Calculated properties

Mn2V3GaS8 (manganese vanadium gallium sulfide) (space group R-3m, no. 166) / HSE06 (remark: not the ground state) / volume 19 A^3/atom
Hg3SnS4 (mercury tin sulfide) (space group Pm-3m, no. 221) / r2SCAN / volume 22 A^3/atom
Pd-Cu-Sn compound Pd2CuSn (space group Pmma, no. 51) / PBEsol / volume 15 A^3/atom
TlMnOSe (space group P4/nmm, no. 129) / r2SCAN / volume 22 A^3/atom
ZrS (zirconium sulfide) (space group F-43m, no. 216) / LDA / volume 22 A^3/atom; vs observed: ZrS (P4/nmm): volume 19.88 Å³/atom (diffraction)
Sr3MnFeO7 (strontium manganese iron oxide) (space group Cmmm, no. 65) / PBEsol / volume 12 A^3/atom
Pb2HgSSe2 (space group Cmc21, no. 36) / PBEsol / volume 27 A^3/atom
C3H12AlN (space group R3m, no. 160), ε_biax = +3.6% in the (11-20) plane / r2SCAN+D3(BJ) / volume 10 A^3/atom
Li2GeF6 (space group R3, no. 146) / PBEsol+D3 / volume 11 A^3/atom; vs observed: Li2GeF6 (P321): volume 10.48 Å³/atom (diffraction)
MgHg3Te4 (space group Amm2) / PET-OMat-S (machine-learned potential) / volume 36 A^3/atom
elpasolite Cs2KAlF6 / r2SCAN / volume 17 A^3/atom
C4H5N3O2 (space group P1, no. 1), at 6 GPa / HSE06+D3(BJ) / volume 8 A^3/atom; vs observed: C4H5N3O2 (P1) at ambient pressure: volume 9.69 Å³/atom (105 K, diffraction)
Rh-Co-Ru-Al compound Rh2CoRuAl4 (space group R-3m, no. 166) / PET-OMat-S (machine-learned potential) / volume 13 A^3/atom
Ga5P3As2 (space group C2, no. 5), ε_biax = -3% in the (010) plane / CHGNet 0.3.0 (machine-learned potential) / volume 21 A^3/atom
TiGe (titanium germanide) (space group P213, no. 198) / MACE-MPA-0 (machine-learned potential) / volume 16 A^3/atom
GeH3Cl (space group Cmc21, no. 36) / r2SCAN+D3(BJ)-ATM / volume 16 A^3/atom